Computed values

Within RPBE+SOC, TiSi3C4 (P3m1, no. 156) is found to have a directionally averaged hole effective mass (harmonic mean) of 0.720 mₑ. IrCo2Ni (P4/mmm, no. 123) was studied in MACE-MPA-0 (machine-learned potential), where its VRH shear modulus G equals 128.2 GPa, its Young's modulus (Voigt–Reuss–Hill average) equals 324.3 GPa, its elastic constant C11 equals 411.2 GPa, its elastic constant C12 equals 101.5 GPa, its elastic constant C13 equals 171.9 GPa and its elastic constant C33 equals 356.4 GPa. SiGe (P2_1/m, no. 11) (+2.4% isotropic strain within the (001) plane) was studied in PBE, where its calculated minimum direct band gap equals 0.481 eV. Within PBE, Li3GaN2 (I4_1/amd, no. 141) is found to have an average volume per atom of 12.0 Å³ per atom. Experimentally, Li3GaN2 (Ia-3) has a volume of 9.20 Å³/atom (diffraction).